Relaxed structures from a DFT study of Mg on Mo's site in MoTe2 (P63/mmc)

They can include metastable forms and reference structures, such as a clean host or a free molecule. Learned potentials proposed many of the starting structures, and made any amorphous part.

A periodic cell (MgMo17Te36, charge -2, net moment 2 μB), relaxed in r2SCAN+rVV10:
54
Lattice="10.6266 0 0 5.3133 9.2029 0 0 0 14.1809" pbc="T T T"
Te 1.862 0.956 1.713
Te 5.333 1 1.673
Te 8.793 0.989 1.734
Te 10.613 4.211 1.71
Te 8.885 7.178 1.692
Te 12.386 7.193 1.679
Te 3.499 4.063 1.811
Te 7.096 4.083 1.77
Te 5.312 7.171 1.772
Mo 3.675 1.938 3.543
Mo 6.97 2.01 3.541
Mg 10.674 2.081 3.541
Mo 5.321 5.113 3.542
Mo 8.822 5.244 3.542
Mo 12.371 5.278 3.54
Mo 7.183 8.093 3.541
Mo 14.084 8.105 3.544
Mo 10.645 8.195 3.542
Te 3.498 4.065 5.272
Te 7.096 4.082 5.314
Te 5.313 7.171 5.314
Te 1.862 0.957 5.367
Te 5.337 0.998 5.411
Te 8.794 0.988 5.351
Te 10.612 4.209 5.375
Te 8.885 7.176 5.392
Te 12.385 7.188 5.405
Te 3.541 2.046 8.834
Te 7.084 2.045 8.835
Te 10.626 2.046 8.839
Te 5.309 5.112 8.835
Te 8.851 5.111 8.833
Te 12.397 5.11 8.831
Te 7.08 8.178 8.833
Te 10.624 8.182 8.848
Te 14.169 8.183 8.83
Mo 1.781 1.02 10.631
Mo 5.315 1.035 10.635
Mo 8.852 1.022 10.632
Mo 3.541 4.09 10.632
Mo 7.087 4.091 10.632
Mo 10.628 4.102 10.633
Mo 5.314 7.163 10.632
Mo 8.848 7.155 10.632
Mo 12.409 7.156 10.63
Te 3.539 2.045 12.434
Te 7.087 2.044 12.434
Te 10.626 2.044 12.425
Te 5.31 5.111 12.428
Te 8.851 5.111 12.43
Te 12.399 5.111 12.43
Te 7.081 8.178 12.431
Te 10.627 8.176 12.418
Te 14.168 8.18 12.43

A periodic cell (MgMo17Te36, net moment 2 μB), relaxed in r2SCAN+rVV10:
54
Lattice="10.6266 0 0 5.3133 9.2029 0 0 0 14.1809" pbc="T T T"
Te 8.895 7.183 1.634
Te 1.879 0.88 1.708
Te 5.325 0.991 1.669
Te 10.556 4.266 1.696
Te 5.313 7.16 1.748
Te 12.375 7.192 1.677
Te 8.85 1.017 1.824
Te 3.493 4.064 1.818
Te 7.09 4.085 1.752
Mo 3.654 1.925 3.543
Mo 6.96 2.031 3.542
Mg 10.868 2.208 3.542
Mo 5.342 5.128 3.542
Mo 8.751 5.311 3.544
Mo 12.347 5.268 3.541
Mo 7.2 7.993 3.54
Mo 14.106 8.079 3.542
Mo 10.624 8.188 3.542
Te 8.849 1.016 5.259
Te 3.493 4.064 5.266
Te 7.089 4.084 5.332
Te 5.313 7.16 5.335
Te 1.879 0.88 5.376
Te 5.325 0.989 5.416
Te 10.557 4.264 5.389
Te 12.376 7.189 5.406
Te 8.894 7.185 5.45
Te 3.538 2.043 8.837
Te 7.083 2.042 8.838
Te 10.624 2.044 8.835
Te 5.303 5.107 8.834
Te 8.844 5.109 8.842
Te 12.395 5.109 8.835
Te 7.074 8.173 8.842
Te 14.166 8.182 8.836
Te 10.622 8.18 8.851
Mo 1.772 1.022 10.632
Mo 5.312 1.031 10.633
Mo 8.858 1.025 10.632
Mo 3.539 4.089 10.632
Mo 7.077 4.09 10.633
Mo 10.626 4.094 10.631
Mo 5.308 7.153 10.632
Mo 8.848 7.155 10.632
Mo 12.403 7.155 10.631
Te 3.537 2.043 12.429
Te 7.085 2.041 12.427
Te 10.625 2.044 12.428
Te 5.303 5.106 12.43
Te 8.845 5.108 12.421
Te 12.395 5.109 12.427
Te 7.075 8.172 12.422
Te 10.624 8.176 12.415
Te 14.166 8.18 12.425

A periodic cell (MgMo17Te36, net moment 4 μB), relaxed in r2SCAN+rVV10:
54
Lattice="10.6266 0 0 5.3133 9.2029 0 0 0 14.1809" pbc="T T T"
Te 1.851 0.919 1.695
Te 5.321 1.001 1.688
Te 10.584 4.235 1.678
Te 8.885 7.183 1.699
Te 12.382 7.188 1.686
Te 8.839 1.005 1.787
Te 3.501 4.07 1.792
Te 7.089 4.092 1.76
Te 5.314 7.154 1.76
Mo 3.614 1.963 3.544
Mo 6.987 2.026 3.541
Mg 10.808 2.178 3.545
Mo 5.311 5.108 3.543
Mo 8.834 5.223 3.541
Mo 12.361 5.224 3.542
Mo 7.161 8.101 3.544
Mo 14.103 8.096 3.545
Mo 10.65 8.198 3.543
Te 8.838 1.003 5.3
Te 3.5 4.069 5.294
Te 7.09 4.09 5.324
Te 5.315 7.153 5.329
Te 1.857 0.915 5.397
Te 5.327 1 5.398
Te 10.584 4.231 5.404
Te 8.887 7.178 5.387
Te 12.381 7.182 5.399
Te 3.538 2.042 8.837
Te 7.083 2.042 8.837
Te 10.623 2.043 8.837
Te 5.306 5.108 8.834
Te 8.847 5.111 8.838
Te 12.394 5.11 8.836
Te 7.078 8.173 8.838
Te 10.623 8.178 8.845
Te 14.167 8.181 8.836
Mo 1.772 1.021 10.63
Mo 5.314 1.028 10.631
Mo 8.857 1.024 10.631
Mo 3.541 4.09 10.631
Mo 7.08 4.09 10.63
Mo 10.625 4.095 10.631
Mo 5.311 7.156 10.631
Mo 8.851 7.157 10.631
Mo 12.402 7.158 10.631
Te 3.538 2.043 12.425
Te 7.085 2.042 12.426
Te 10.624 2.043 12.425
Te 5.307 5.107 12.428
Te 8.847 5.111 12.422
Te 12.395 5.11 12.424
Te 7.079 8.174 12.423
Te 10.623 8.177 12.418
Te 14.167 8.18 12.425

A periodic cell (MgMo17Te36, charge +2), relaxed in r2SCAN+rVV10 with forces of up to 0.13 eV/Å left:
54
Lattice="10.6266 0 0 5.3133 9.2029 0 0 0 14.1809" pbc="T T T"
Te 5.343 0.991 1.644
Te 8.918 7.202 1.641
Te 12.383 7.197 1.65
Te 1.903 0.836 1.707
Te 7.08 4.097 1.739
Te 10.53 4.302 1.691
Te 5.321 7.142 1.737
Te 3.476 4.055 1.824
Te 8.905 1.041 1.955
Mo 3.675 1.906 3.544
Mo 6.924 2.074 3.547
Mg 11.079 2.321 3.539
Mo 5.332 5.119 3.548
Mo 8.736 5.309 3.543
Mo 7.196 7.977 3.549
Mo 10.675 8.214 3.547
Mo 12.343 5.301 3.553
Mo 14.117 8.019 3.55
Te 8.903 1.049 5.139
Te 3.475 4.055 5.273
Te 1.895 0.834 5.386
Te 5.335 0.993 5.447
Te 7.083 4.1 5.356
Te 10.535 4.301 5.391
Te 5.32 7.145 5.358
Te 12.383 7.206 5.447
Te 8.924 7.189 5.454
Te 3.546 2.049 8.843
Te 7.096 2.047 8.838
Te 10.629 2.047 8.834
Te 5.31 5.111 8.832
Te 8.849 5.112 8.849
Te 12.405 5.114 8.839
Te 7.083 8.176 8.847
Te 14.175 8.19 8.835
Te 10.635 8.189 8.855
Mo 1.773 1.031 10.633
Mo 5.329 1.038 10.633
Mo 8.868 1.03 10.633
Mo 3.553 4.098 10.633
Mo 7.082 4.092 10.636
Mo 10.634 4.092 10.632
Mo 5.314 7.157 10.63
Mo 8.86 7.163 10.632
Mo 12.417 7.165 10.633
Te 7.097 2.045 12.431
Te 10.629 2.047 12.431
Te 3.547 2.05 12.426
Te 5.311 5.111 12.434
Te 8.851 5.114 12.419
Te 12.403 5.114 12.423
Te 7.081 8.175 12.419
Te 10.637 8.182 12.412
Te 14.176 8.187 12.428

A periodic cell (MgMo17Te36, charge -1, net moment 3 μB), relaxed in r2SCAN+rVV10:
54
Lattice="10.6266 0 0 5.3133 9.2029 0 0 0 14.1809" pbc="T T T"
Te 5.33 0.99 1.649
Te 1.864 0.927 1.712
Te 10.59 4.238 1.692
Te 8.889 7.187 1.692
Te 12.376 7.193 1.662
Te 8.817 0.993 1.814
Te 3.493 4.062 1.815
Te 7.093 4.086 1.769
Te 5.316 7.154 1.758
Mo 3.675 1.93 3.541
Mo 6.943 2.017 3.544
Mg 10.801 2.187 3.542
Mo 5.32 5.115 3.542
Mo 8.82 5.253 3.542
Mo 12.363 5.282 3.541
Mo 7.168 8.077 3.542
Mo 14.094 8.066 3.541
Mo 10.653 8.207 3.542
Te 8.815 0.995 5.27
Te 3.492 4.061 5.268
Te 7.094 4.087 5.317
Te 5.315 7.154 5.327
Te 1.863 0.925 5.373
Te 5.326 0.987 5.435
Te 10.592 4.237 5.393
Te 8.89 7.184 5.392
Te 12.378 7.193 5.421
Te 3.538 2.044 8.838
Te 7.083 2.043 8.837
Te 10.624 2.044 8.836
Te 5.306 5.108 8.832
Te 8.846 5.11 8.837
Te 12.395 5.109 8.835
Te 7.077 8.174 8.837
Te 10.622 8.18 8.848
Te 14.168 8.181 8.835
Mo 1.773 1.021 10.631
Mo 5.314 1.03 10.634
Mo 8.857 1.024 10.631
Mo 3.541 4.09 10.632
Mo 7.08 4.091 10.632
Mo 10.625 4.096 10.632
Mo 5.311 7.155 10.632
Mo 8.849 7.155 10.632
Mo 12.404 7.156 10.63
Te 3.537 2.043 12.43
Te 7.086 2.042 12.429
Te 10.624 2.043 12.427
Te 5.307 5.107 12.432
Te 8.846 5.109 12.427
Te 12.396 5.109 12.426
Te 7.078 8.174 12.426
Te 10.624 8.175 12.417
Te 14.168 8.179 12.426

A periodic cell (MgMo17Te36, charge +1, net moment 1 μB), relaxed in r2SCAN+rVV10:
54
Lattice="10.6266 0 0 5.3133 9.2029 0 0 0 14.1809" pbc="T T T"
Te 5.338 0.989 1.645
Te 8.917 7.195 1.641
Te 1.893 0.844 1.701
Te 7.084 4.094 1.74
Te 10.529 4.292 1.69
Te 5.324 7.148 1.736
Te 12.376 7.197 1.655
Te 3.488 4.061 1.836
Te 8.909 1.047 1.964
Mo 3.669 1.899 3.545
Mo 6.923 2.068 3.55
Mg 11.093 2.332 3.544
Mo 5.355 5.133 3.546
Mo 8.736 5.311 3.547
Mo 12.331 5.292 3.547
Mo 7.199 7.979 3.544
Mo 14.118 8.027 3.543
Mo 10.659 8.207 3.546
Te 8.905 1.052 5.129
Te 3.488 4.06 5.256
Te 1.891 0.84 5.388
Te 5.33 0.986 5.447
Te 7.085 4.097 5.354
Te 10.533 4.29 5.401
Te 5.322 7.148 5.353
Te 12.382 7.2 5.436
Te 8.917 7.192 5.45
Te 3.546 2.05 8.842
Te 7.095 2.046 8.841
Te 10.63 2.049 8.835
Te 5.31 5.111 8.835
Te 8.85 5.114 8.849
Te 12.404 5.114 8.839
Te 7.083 8.176 8.847
Te 14.176 8.19 8.837
Te 10.632 8.185 8.855
Mo 1.775 1.03 10.633
Mo 5.325 1.036 10.634
Mo 8.869 1.031 10.634
Mo 3.55 4.096 10.634
Mo 7.084 4.094 10.635
Mo 10.634 4.094 10.634
Mo 5.316 7.157 10.633
Mo 8.859 7.162 10.634
Mo 12.414 7.163 10.634
Te 3.546 2.049 12.427
Te 7.097 2.046 12.43
Te 10.631 2.046 12.431
Te 5.311 5.111 12.433
Te 8.85 5.114 12.421
Te 12.404 5.113 12.426
Te 7.083 8.175 12.421
Te 10.634 8.182 12.414
Te 14.176 8.188 12.428

A periodic cell (MgMo17Te36, charge -4), relaxed in r2SCAN+rVV10:
54
Lattice="10.6266 0 0 5.3133 9.2029 0 0 0 14.1809" pbc="T T T"
Te 1.823 0.963 1.73
Te 5.312 0.994 1.688
Te 8.777 0.978 1.743
Te 10.602 4.183 1.725
Te 8.862 7.168 1.737
Te 12.375 7.182 1.696
Te 3.485 4.057 1.822
Te 7.082 4.085 1.781
Te 5.305 7.155 1.783
Mo 3.647 1.935 3.557
Mo 6.942 2.009 3.55
Mg 10.637 2.064 3.556
Mo 5.301 5.106 3.553
Mo 8.838 5.207 3.554
Mo 12.35 5.257 3.552
Mo 7.144 8.114 3.556
Mo 14.078 8.074 3.558
Mo 10.635 8.19 3.555
Te 3.482 4.06 5.286
Te 7.083 4.082 5.318
Te 5.306 7.152 5.331
Te 1.83 0.96 5.381
Te 5.319 0.994 5.421
Te 8.778 0.974 5.363
Te 10.6 4.176 5.383
Te 8.862 7.168 5.374
Te 12.373 7.177 5.414
Te 3.541 2.047 8.831
Te 7.088 2.044 8.834
Te 10.628 2.048 8.848
Te 5.312 5.113 8.829
Te 8.851 5.113 8.829
Te 12.398 5.11 8.829
Te 7.08 8.173 8.827
Te 14.171 8.183 8.825
Te 10.625 8.182 8.852
Mo 1.79 1.012 10.634
Mo 5.313 1.043 10.64
Mo 8.847 1.018 10.637
Mo 3.541 4.089 10.637
Mo 7.088 4.091 10.636
Mo 10.625 4.115 10.64
Mo 5.314 7.162 10.637
Mo 8.842 7.151 10.637
Mo 12.414 7.15 10.635
Te 3.538 2.046 12.446
Te 7.089 2.045 12.448
Te 10.629 2.045 12.425
Te 5.313 5.111 12.443
Te 8.846 5.113 12.446
Te 12.401 5.111 12.442
Te 7.082 8.178 12.443
Te 10.627 8.179 12.423
Te 14.17 8.183 12.44

A periodic cell (MgMo17Te36, charge -3, net moment 1 μB), relaxed in r2SCAN+rVV10:
54
Lattice="10.6266 0 0 5.3133 9.2029 0 0 0 14.1809" pbc="T T T"
Te 1.856 0.957 1.705
Te 5.329 0.997 1.664
Te 8.817 1 1.748
Te 10.614 4.21 1.702
Te 8.883 7.18 1.685
Te 12.384 7.197 1.672
Te 3.491 4.062 1.824
Te 7.099 4.084 1.774
Te 5.312 7.168 1.776
Mo 3.671 1.922 3.543
Mo 6.956 1.993 3.538
Mg 10.706 2.099 3.541
Mo 5.323 5.115 3.542
Mo 8.834 5.25 3.542
Mo 12.351 5.286 3.539
Mo 7.185 8.091 3.542
Mo 14.069 8.096 3.545
Mo 10.649 8.2 3.541
Te 8.817 0.999 5.334
Te 3.489 4.064 5.259
Te 7.099 4.082 5.306
Te 5.314 7.166 5.313
Te 1.86 0.956 5.377
Te 5.335 0.996 5.418
Te 10.613 4.206 5.382
Te 8.884 7.179 5.398
Te 12.381 7.192 5.411
Te 3.54 2.045 8.831
Te 7.085 2.043 8.833
Te 10.628 2.047 8.839
Te 5.309 5.111 8.831
Te 8.849 5.111 8.831
Te 12.396 5.11 8.828
Te 7.078 8.175 8.829
Te 10.622 8.182 8.848
Te 14.17 8.185 8.826
Mo 1.783 1.016 10.631
Mo 5.315 1.036 10.636
Mo 8.852 1.022 10.632
Mo 3.54 4.09 10.632
Mo 7.085 4.09 10.632
Mo 10.626 4.107 10.634
Mo 5.313 7.16 10.632
Mo 8.844 7.153 10.633
Mo 12.409 7.155 10.629
Te 3.538 2.044 12.437
Te 7.09 2.043 12.438
Te 10.628 2.045 12.425
Te 5.309 5.109 12.434
Te 8.847 5.11 12.434
Te 12.398 5.112 12.434
Te 7.08 8.177 12.435
Te 10.626 8.175 12.418
Te 14.169 8.182 12.431

A periodic cell (MgMo17Te36, charge +2), relaxed in r2SCAN+rVV10:
54
Lattice="10.6266 0 0 5.3133 9.2029 0 0 0 14.1809" pbc="T T T"
Te 5.303 0.973 1.602
Te 8.907 7.188 1.634
Te 12.344 7.175 1.609
Te 1.857 0.872 1.726
Te 7.081 4.087 1.735
Te 10.542 4.25 1.716
Te 5.306 7.148 1.729
Te 3.466 4.048 1.79
Te 8.824 0.998 1.932
Mo 3.69 1.921 3.526
Mo 6.852 2.039 3.521
Mo 5.305 5.104 3.523
Mo 8.752 5.3 3.538
Mo 12.369 5.305 3.533
Mo 7.192 7.997 3.53
Mo 14.05 7.98 3.52
Mo 10.663 8.211 3.537
Mg 10.972 2.272 3.603
Te 8.807 0.996 5.115
Te 3.475 4.051 5.267
Te 7.071 4.086 5.327
Te 5.302 7.143 5.324
Te 1.9 0.851 5.386
Te 10.551 4.304 5.405
Te 8.904 7.19 5.427
Te 5.308 0.981 5.463
Te 12.36 7.188 5.458
Te 3.537 2.046 8.868
Te 7.088 2.044 8.862
Te 10.62 2.041 8.856
Te 5.306 5.109 8.856
Te 8.84 5.111 8.87
Te 12.399 5.109 8.865
Te 7.073 8.17 8.868
Te 10.623 8.181 8.878
Te 14.17 8.185 8.86
Mo 1.764 1.025 10.661
Mo 5.32 1.033 10.658
Mo 8.858 1.025 10.66
Mo 3.546 4.094 10.66
Mo 7.076 4.091 10.662
Mo 10.627 4.084 10.657
Mo 5.308 7.152 10.66
Mo 8.847 7.156 10.661
Mo 12.412 7.16 10.659
Te 3.539 2.044 12.45
Te 8.844 5.107 12.447
Te 12.397 5.106 12.448
Te 7.072 8.169 12.448
Te 10.629 8.176 12.431
Te 7.089 2.042 12.456
Te 10.62 2.04 12.46
Te 5.304 5.105 12.463
Te 14.169 8.182 12.456

A periodic cell (MgMo17Te36, charge +2), relaxed in r2SCAN+rVV10 with forces of up to 0.20 eV/Å left:
54
Lattice="10.6266 0 0 5.3133 9.2029 0 0 0 14.1809" pbc="T T T"
Te 5.311 0.949 1.572
Te 12.347 7.142 1.595
Te 8.918 7.164 1.616
Te 1.887 0.874 1.727
Te 7.111 4.056 1.735
Te 10.582 4.23 1.683
Te 5.316 7.133 1.727
Te 3.492 4.036 1.756
Te 8.784 0.932 1.864
Mo 3.732 1.938 3.513
Mo 6.859 1.989 3.513
Mg 10.819 2.233 3.545
Mo 5.311 5.07 3.511
Mo 8.789 5.281 3.523
Mo 12.417 5.269 3.519
Mo 7.224 7.986 3.508
Mo 14.032 7.966 3.509
Mo 10.659 8.193 3.521
Te 8.773 0.939 5.161
Te 1.892 0.867 5.313
Te 3.501 4.037 5.273
Te 7.103 4.056 5.299
Te 5.316 7.131 5.294
Te 10.59 4.26 5.379
Te 8.909 7.172 5.416
Te 12.356 7.153 5.438
Te 5.308 0.953 5.463
Te 3.536 2.033 8.839
Te 7.087 2.032 8.833
Te 10.62 2.029 8.826
Te 5.308 5.1 8.825
Te 8.842 5.099 8.839
Te 12.4 5.096 8.837
Te 7.074 8.16 8.835
Te 10.623 8.169 8.85
Te 14.169 8.171 8.829
Mo 1.761 1.012 10.63
Mo 5.321 1.02 10.627
Mo 8.859 1.009 10.627
Mo 3.549 4.082 10.627
Mo 7.077 4.082 10.629
Mo 10.627 4.072 10.626
Mo 5.311 7.144 10.628
Mo 8.847 7.144 10.628
Mo 12.41 7.148 10.627
Te 3.539 2.033 12.416
Te 7.089 2.032 12.42
Te 10.619 2.027 12.428
Te 5.308 5.096 12.43
Te 8.844 5.096 12.417
Te 12.399 5.095 12.413
Te 7.074 8.158 12.419
Te 10.627 8.164 12.402
Te 14.168 8.169 12.425

A periodic cell (MgMo17Te36, charge +1, net moment 1 μB), relaxed in r2SCAN+rVV10:
54
Lattice="10.6266 0 0 5.3133 9.2029 0 0 0 14.1809" pbc="T T T"
Te 8.898 7.187 1.635
Te 1.887 0.875 1.71
Te 5.334 0.995 1.669
Te 7.086 4.088 1.748
Te 10.556 4.275 1.705
Te 5.314 7.152 1.744
Te 12.377 7.193 1.669
Te 8.845 1.007 1.813
Te 3.481 4.058 1.807
Mo 3.657 1.929 3.542
Mo 6.963 2.041 3.545
Mg 10.854 2.198 3.541
Mo 5.324 5.116 3.542
Mo 8.746 5.304 3.543
Mo 12.356 5.278 3.545
Mo 7.192 7.993 3.541
Mo 14.108 8.069 3.54
Mo 10.643 8.196 3.543
Te 8.844 1.012 5.272
Te 3.482 4.059 5.279
Te 7.085 4.09 5.339
Te 5.313 7.154 5.337
Te 1.882 0.873 5.372
Te 5.329 0.994 5.417
Te 10.56 4.277 5.38
Te 12.382 7.197 5.415
Te 8.898 7.185 5.451
Te 3.538 2.042 8.838
Te 7.083 2.043 8.838
Te 10.624 2.043 8.835
Te 5.303 5.106 8.835
Te 8.843 5.109 8.842
Te 12.395 5.109 8.836
Te 7.075 8.173 8.843
Te 14.166 8.181 8.838
Te 10.625 8.181 8.852
Mo 1.77 1.023 10.632
Mo 5.314 1.032 10.632
Mo 8.858 1.025 10.632
Mo 3.54 4.09 10.631
Mo 7.076 4.089 10.633
Mo 10.625 4.092 10.63
Mo 5.308 7.153 10.631
Mo 8.849 7.156 10.631
Mo 12.405 7.156 10.632
Te 3.538 2.044 12.426
Te 7.085 2.042 12.426
Te 10.624 2.044 12.428
Te 5.302 5.106 12.429
Te 8.845 5.109 12.419
Te 12.395 5.109 12.424
Te 7.075 8.172 12.42
Te 10.626 8.177 12.413
Te 14.167 8.179 12.426

A periodic cell (MgMo17Te36, net moment 2 μB), relaxed in r2SCAN+rVV10 with forces of up to 0.11 eV/Å left:
54
Lattice="10.6266 0 0 5.3133 9.2029 0 0 0 14.1809" pbc="T T T"
Te 5.329 0.977 1.615
Te 12.375 7.186 1.616
Te 1.872 0.92 1.704
Te 10.61 4.23 1.691
Te 8.902 7.175 1.68
Te 8.79 0.963 1.798
Te 3.48 4.045 1.781
Te 7.089 4.077 1.763
Te 5.313 7.143 1.756
Mo 3.711 1.933 3.53
Mo 6.91 1.988 3.528
Mg 10.756 2.151 3.528
Mo 5.284 5.085 3.531
Mo 8.826 5.238 3.531
Mo 12.403 5.305 3.528
Mo 14.044 8.027 3.53
Mo 7.177 8.069 3.526
Mo 10.68 8.206 3.529
Te 8.794 0.966 5.255
Te 3.479 4.042 5.277
Te 7.091 4.078 5.298
Te 5.314 7.145 5.305
Te 1.873 0.922 5.35
Te 5.336 0.976 5.443
Te 10.609 4.231 5.37
Te 8.899 7.177 5.377
Te 12.375 7.184 5.442
Te 3.537 2.049 8.828
Te 7.082 2.049 8.827
Te 10.622 2.049 8.824
Te 5.306 5.113 8.821
Te 8.845 5.114 8.825
Te 12.395 5.114 8.826
Te 7.076 8.179 8.825
Te 10.621 8.185 8.841
Te 14.169 8.186 8.825
Mo 1.769 1.026 10.62
Mo 5.313 1.036 10.622
Mo 8.857 1.03 10.62
Mo 3.542 4.096 10.62
Mo 7.079 4.096 10.62
Mo 10.623 4.099 10.62
Mo 5.311 7.159 10.62
Mo 8.847 7.16 10.62
Mo 12.405 7.162 10.619
Te 3.536 2.049 12.415
Te 7.085 2.048 12.416
Te 10.622 2.048 12.417
Te 5.306 5.112 12.419
Te 8.845 5.114 12.414
Te 12.396 5.114 12.412
Te 7.077 8.178 12.414
Te 10.623 8.18 12.401
Te 14.168 8.184 12.414

A periodic cell (MgMo17Te36, charge -1, net moment 1 μB), relaxed in r2SCAN+rVV10 with forces of up to 0.29 eV/Å left:
54
Lattice="10.6266 0 0 5.3133 9.2029 0 0 0 14.1809" pbc="T T T"
Te 8.902 7.189 1.647
Te 1.884 0.917 1.7
Te 5.349 1.011 1.696
Te 8.827 0.999 1.738
Te 10.589 4.242 1.706
Te 12.402 7.194 1.699
Te 3.501 4.065 1.821
Te 7.104 4.089 1.758
Te 5.325 7.172 1.754
Mo 3.649 1.928 3.544
Mo 7 2.03 3.547
Mg 10.788 2.147 3.544
Mo 5.346 5.131 3.545
Mo 8.773 5.298 3.545
Mo 12.352 5.262 3.547
Mo 7.2 8.02 3.545
Mo 14.127 8.112 3.541
Mo 10.641 8.194 3.544
Te 3.501 4.066 5.27
Te 7.104 4.087 5.331
Te 5.324 7.172 5.335
Te 1.878 0.916 5.38
Te 5.347 1.008 5.394
Te 8.822 1.007 5.352
Te 10.591 4.246 5.391
Te 8.905 7.186 5.441
Te 12.407 7.199 5.388
Te 7.096 2.05 8.837
Te 3.552 2.052 8.838
Te 10.638 2.051 8.84
Te 5.318 5.116 8.84
Te 8.861 5.118 8.841
Te 12.408 5.118 8.835
Te 7.09 8.184 8.843
Te 10.637 8.189 8.85
Te 14.179 8.19 8.836
Mo 1.789 1.029 10.636
Mo 5.327 1.041 10.637
Mo 8.868 1.031 10.635
Mo 3.551 4.096 10.635
Mo 7.095 4.096 10.635
Mo 10.64 4.105 10.635
Mo 5.323 7.165 10.635
Mo 8.863 7.164 10.635
Mo 12.419 7.163 10.634
Te 7.099 2.049 12.435
Te 3.551 2.051 12.435
Te 10.638 2.052 12.43
Te 5.319 5.114 12.43
Te 8.861 5.117 12.427
Te 12.41 5.118 12.432
Te 7.091 8.183 12.429
Te 10.639 8.185 12.421
Te 14.179 8.188 12.433

A periodic cell (MgMo37Te76, charge -2, net moment 2 μB), relaxed in r2SCAN+rVV10:
114
Lattice="-12.3977 -9.2029 0 -14.1688 6.1353 0 -7.0844 0 -14.1809" pbc="T T T"
Te -17.586 -8.247 -12.451
Te -19.485 -4.979 -12.451
Te -28.255 -2.095 -12.483
Te -10.698 -2.096 -12.452
Te -21.261 -1.98 -12.455
Te -17.72 -1.963 -12.484
Te -12.462 0.986 -12.461
Te -17.663 4.057 -12.463
Te -16.007 -5.154 -12.369
Te -26.542 -5.136 -12.427
Te -23.002 -5.137 -12.413
Te -24.766 -2.054 -12.43
Te -14.209 -2.074 -12.43
Te -26.598 0.991 -12.437
Te -23.044 1.047 -12.436
Te -15.95 1.019 -12.443
Te -8.977 0.952 -12.446
Te -19.498 1.058 -12.425
Te -21.27 4.13 -12.405
Mo -15.769 -7.276 -10.636
Mg -19.477 -7.154 -10.636
Mo -28.312 -4.104 -10.636
Mo -24.778 -4.099 -10.637
Mo -14.182 -4.111 -10.635
Mo -21.3 -3.958 -10.636
Mo -17.733 -3.893 -10.634
Mo -26.548 -1.054 -10.636
Mo -8.978 -1.102 -10.635
Mo -23.019 -0.982 -10.635
Mo -19.476 -0.993 -10.635
Mo -15.967 -1.012 -10.635
Mo -12.442 -1.043 -10.636
Mo -24.844 2.017 -10.634
Mo -17.697 2.044 -10.635
Mo -14.189 2.013 -10.636
Mo -10.757 1.991 -10.637
Mo -21.279 2.064 -10.635
Mo -19.382 5.013 -10.635
Te -16.006 -5.155 -8.901
Te -23.003 -5.138 -8.862
Te -21.27 4.13 -8.864
Te -17.587 -8.248 -8.82
Te -12.429 -5.147 -8.833
Te -19.486 -4.979 -8.819
Te -28.254 -2.095 -8.789
Te -24.766 -2.056 -8.841
Te -14.208 -2.072 -8.841
Te -10.699 -2.095 -8.817
Te -21.261 -1.981 -8.815
Te -17.72 -1.963 -8.785
Te -23.044 1.047 -8.832
Te -15.95 1.018 -8.828
Te -12.462 0.987 -8.812
Te -8.977 0.953 -8.826
Te -19.498 1.057 -8.845
Te -17.662 4.057 -8.808
Te -14.143 4.068 -8.846
Te -19.479 -7.158 -5.355
Te -17.706 -4.088 -5.351
Te -8.855 -1.026 -5.35
Te -10.629 2.048 -5.351
Te -15.932 -7.156 -5.346
Te -12.395 -7.158 -5.329
Te -24.796 -4.086 -5.34
Te -21.258 -4.085 -5.348
Te -14.168 -4.092 -5.342
Te -10.63 -4.093 -5.338
Te -23.028 -1.023 -5.337
Te -19.483 -1.02 -5.342
Te -15.936 -1.02 -5.34
Te -12.397 -1.025 -5.343
Te -5.311 -1.025 -5.348
Te -21.255 2.045 -5.344
Te -17.711 2.045 -5.341
Te -14.169 2.05 -5.341
Te -15.938 5.115 -5.337
Mo -19.48 -5.109 -3.557
Mo -8.857 1.022 -3.557
Mo -5.309 1.022 -3.553
Mo -14.171 -8.181 -3.536
Mo -23.026 -5.113 -3.545
Mo -15.939 -5.111 -3.545
Mo -12.398 -5.109 -3.535
Mo -8.856 -5.112 -3.544
Mo -24.791 -2.047 -3.533
Mo -21.253 -2.043 -3.543
Mo -17.709 -2.045 -3.547
Mo -14.168 -2.047 -3.543
Mo -10.624 -2.046 -3.545
Mo -7.083 -2.046 -3.546
Mo -19.483 1.024 -3.544
Mo -15.939 1.025 -3.543
Mo -12.398 1.024 -3.548
Mo -17.711 4.09 -3.544
Mo -14.167 4.092 -3.541
Te -21.25 -4.093 -1.753
Te -17.712 -4.092 -1.75
Te -8.852 -1.018 -1.754
Te -10.624 2.043 -1.753
Te -7.085 2.048 -1.761
Te -15.945 -7.155 -1.744
Te -12.397 -7.157 -1.736
Te -24.793 -4.093 -1.738
Te -14.172 -4.089 -1.74
Te -10.624 -4.087 -1.74
Te -7.086 -4.09 -1.745
Te -23.02 -1.02 -1.738
Te -19.479 -1.022 -1.749
Te -15.941 -1.022 -1.747
Te -12.397 -1.02 -1.749
Te -5.314 -1.019 -1.75
Te -17.712 2.046 -1.747
Te -14.166 2.047 -1.744
Te -15.941 5.111 -1.739
